Computed values

Compound; Symmetry; System; Method; Remark; Result; experiment
RuCuAl4; P4/mcc; -; LDA; -; DOS within ~0.4 eV of E_F 0.542 states/eV per atom; -
TiFeTe; F-43m; -; GW (G0W0 from r2SCAN); -; theoretical min. direct gap 1.394 eV; -
PbAg2Se2; P-3m1; -; GGA-PBEsol; -; "G_H 18.52 GPa; E_Hill 50.56 GPa; C11 87.87 GPa; C12 50.10 GPa; C13 49.35 GPa; C33 87.23 GPa"; -
ferroelectric orthorhombic HfO2; -; -4.5% [001] uniaxial strain; G0W0+BSE; -; refractive index at λ = 589 nm from the Bethe–Salpeter equation 2.250; unstrained HfO2 (phase not stated): refractive index 2.122 (at 589 nm)
Hf3Zr; P-6m2; -; PET-OMat-S (machine-learned potential); -; "G_H 52.65 GPa; E_Hill 134.7 GPa; C11 172.1 GPa; C12 60.79 GPa; C13 63.76 GPa; C33 197.7 GPa"; -
CdHg2ZnTe4; P-4m2; -1% (110) biaxial strain; HSE; -; ε_⊥ (normal to the (110) plane) 1.239 %; -
C38-type MnAlGe; -; -2% [001] uniaxial strain; vdW-DF-cx; -; "DOS within ~0.2 eV of E_F 0.570 states/eV per atom; spin polarization near the Fermi level -21.33 %; maximum local spin moment 2.030 μ_B"; unstrained MnAlGe (P4/nmm): ordered moment 1.4 μB (powder, for Mn, neutron diffraction)
Hg3MgS2Se2; Cmm2; -; GGA-PBEsol; -; lowest zone-center optical phonon frequency (negative if imaginary) 17.54 cm-1; -
AgCu2SbTe4; I-42m; +0.75% biaxial strain in the (110) plane; r²SCAN; -; "a-axis lattice constant 6.223 Å; c 12.31 Å; ρ_calc 6.040 g cm⁻³; mean NN distance 2.631 Å; shortest bond length from Te to its first coordination sphere 2.571 Å; distance from tellurium to the furthest atom in its first coordination sphere 2.831 Å"; -
MnFePd; I4mm; -; GGA-PBEsol; not the ground state; magnetization M 2.2 Bohr magnetons per atom; -
PoSe2; C2/m; -; r2SCAN+D3(BJ); -; V/N 29 Å^3/atom; -
Ca2V2O7; C2/m; -; r²SCAN; doubtful; hole effective mass (harmonic mean over directions) 3.733 m₀; -